We ran DFT (PBE) on CsPbI2Br in Pnma and found that its volume is 47.3 Å^3/atom. When CsPbI2Br (P21/m) is measured, the volume is 48.16 Å³/atom (295 K, diffraction). We ran LAK on ytterbium titanate in Fd-3m and found that its volume is 11.7 Å^3/atom. As measured, it has a volume of 11.68 Å³/atom (diffraction). When BaNd2CuO5 in P4/mbm is calculated with HSE06+D3, the volume is 14.1 Å^3/atom. As measured, it has a volume of 14.52 Å³/atom (diffraction). We ran DFT (PBE) on Cs2AgF4 in Cmce and found that its volume is 22.7 Å^3/atom. In the lab, Cs2AgF4 (I4/mmm) shows a volume of 21.27 Å³/atom (diffraction). We ran vdW-DF3-opt2 on P2Se5 in P21/c and found that its volume is 25.3 Å^3/atom. When it is measured, the volume is 26.97 Å³/atom (295 K, diffraction). When hexagonal cerium sesquioxide is calculated with r2SCAN0, the volume is 15.7 Å^3/atom. Experimentally, Ce2O3 (P321) has a volume of 15.80 Å³/atom (diffraction). When titanium aluminum carbide 312 in P63/mmc is calculated with r2SCANh, the volume is 12.6 Å^3/atom. We ran r2SCAN+D4 on B2 RhAl in Pm-3m and found that its volume is 13.1 Å^3/atom.